Calculated properties

At the PET-OMat-S (machine-learned potential) level, Mg2ZnBN3 in P63/mmc, #194 (-1.5% biaxial strain in the (0001) plane) shows an E_strained − E_unstrained of 4.413 meV per atom and an average of the two in-plane principal stresses (tension taken as positive) of -3.882 GPa.
According to PET-OMat-S+D3(BJ) (machine-learned potential), Cd2Zn3S2Te3 in R3m (-1% biaxial strain in the (0001) plane) has an E_strained − E_unstrained of 1.385 meV per atom and an average of the two in-plane principal stresses (tension taken as positive) of -0.860 GPa.
According to PBEsol, UAsS in P4/nmm has a S-wave velocity of the polycrystalline material of 2.543 km s⁻¹ and a θD from elastic constants of 314.7 K.
According to PBEsol, SrIr2In9 in P6/mmm, #191 has a density of states within about 0.4 eV of the Fermi energy of 0.309 states/eV per atom.
At the PBEsol level, NaLi2MoO4 in I-42m, #121 shows a calculated bandgap of 0.15 eV.
According to r2SCAN, In3NAs2 in P3m1, #156 has a V/N of 23.9 Å^3/atom.
At the LDA (VWN) level, Zn2SSe in P-4m2, #115 (remark: doubtful: it includes the strain energy of another functional's geometry) shows an energy relative to the Cm phase of -4.49 meV per atom.
At the r2SCAN level, PtV2S6 in C2/m (+2% uniaxial strain along [010]) shows a density of states within about 0.2 eV of the Fermi energy of 0.183 states/eV per atom.
According to HSE06+D3, C10H5Cl2NO2 in P-1, #2 (at 3 GPa) has a longest H–neighbour distance in the first coordination sphere of 1.082 angstrom and a volume change of -15.07 %.
At the PBEsol level, Ir5Ni3 in Cmmm, #65 shows a density of states within about 0.2 eV of the Fermi energy of 1.614 states/eV per atom.
According to PBEsol, Sn2GeSe3 in C2/c, #15 has a V/N of 24.6 Å^3/atom.
At the BLYP level, W2CrTe4Se2 in P3m1, #156 shows a calculated bandgap of 0.00 eV.
According to HSE06, Ti2InN in R3m, #160 (remark: doubtful: it includes the strain energy of another functional's geometry) has an enthalpy of formation of -1.15 eV atom⁻¹.
At the vdW-DF3-opt1 level, Ti5Ge in Cmmm shows a density of states within about 0.2 eV of the Fermi energy of 1.118 states/eV per atom.
According to vdW-DF3-opt2, HgSnSeTe in R3m (remark: doubtful: it includes the strain energy of another functional's geometry) has an enthalpy of formation of -0.22 eV atom⁻¹.
According to HSE06, MgV5O12 in C2 (-1% uniaxial strain along [100]) has a magnetic moment per atom of 0.17 Bohr magnetons per atom.
At the PBEsol level, Cd2SnGeP3As in P1, #1 shows a calculated bandgap of 0.34 eV.
According to r2SCAN, MgCdS2 in P3m1, #156 has a calculated bandgap of 2.49 eV.
At the PBEsol level, wolframite-type FeWO4 shows a V/N of 10.8 Å^3/atom. In the lab, it shows a volume of 11.25 Å³/atom (diffraction).
At the MS0 level, B2 TiNi (remark: doubtful) shows an energy relative to the P4/nmm phase of -86.73 meV per atom.
According to r2SCAN, YZnSn in P63/mmc, #194 has a density of states within about 0.2 eV of the Fermi energy of 0.437 states/eV per atom.
According to HSE06+D3, Si2H2Cl4 in P21/c, #14 (at 1 GPa) (remark: without LO-TO splitting) has a top zone-centre optical mode of 2302 cm^-1.
According to MACE-MPA-0 (machine-learned potential), Mn4CoIr7 in C2, #5 (remark: not the ground state) has a V/N of 13.5 Å^3/atom.
According to HSE06, KHCl2 in P21/m, #11 has a calculated smallest direct gap of 6.806 eV.
At the r2SCAN+rVV10 level, B2PN in Amm2, #38 shows an orientationally averaged effective hole mass (harmonic average) of 0.598 m₀ and a median optical transition energy of 3.935 eV.
At the r2SCAN level, Ti3Al7 in C2/m, #12 (-3.6% biaxial strain in the (001) plane) shows a lattice parameter a of 13.96 angstrom, a b-axis lattice constant of 3.755 angstrom, a c lattice constant of 5.743 angstrom, a density ρ of 3.713 g/cm^3, an average nearest-neighbour interatomic distance of 2.659 angstrom and a min. Ti–1NN distance of 2.644 angstrom.
According to PET-OMat-S (machine-learned potential), RuPd3Ir2Si3 in Imm2, #44 has an enthalpy of formation of -0.51 eV atom⁻¹.
At the HSEsol level, Fe7SnAl4 in P-3m1, #164 shows a calculated bandgap of 0.00 eV.
At the MS0 level, MgLu2HfO6 in R3, #146 shows a strong-absorption onset (α = 10 μm⁻¹) of 5.593 eV, a reflectivity R(λ = 589 nm) of 11.68 %, a RI at 589 nm of 2.038, an optical constant k at λ = 589 nm of 0.000, a RI at 193 nm of 2.649 and an optical constant k at λ = 193 nm of 0.924.
According to r2SCAN, Mn2Rh3Sb in P-3m1, #164 has an enthalpy of formation of -0.51 eV atom⁻¹.
According to SCAN, AgIn in R-3m (remark: doubtful: it includes the strain energy of another functional's geometry) has an energy relative to the P4mm phase of -2.46 meV per atom.
According to r2SCAN, W2Mo3Ni in Cm has a calculated bandgap of 0.00 eV.